Calculated properties

Crystal; Space group; Functional; Mass density [g/cc]; Average nearest-neighbor distance ⟨dNN⟩ [Å]; Length of lattice vector a [Å]; Unit-cell edge length c [Å]; Average Se-site bond length (20 nearest neighbors) [Å]; lab value
Bi2O2Se (bismuth oxyselenide); I4/mmm, no. 139; GGA-PBEsol; 9.636; 2.503; 3.874; 12.15; 3.521; a = 3.891, c = 12.213 Å (diffraction)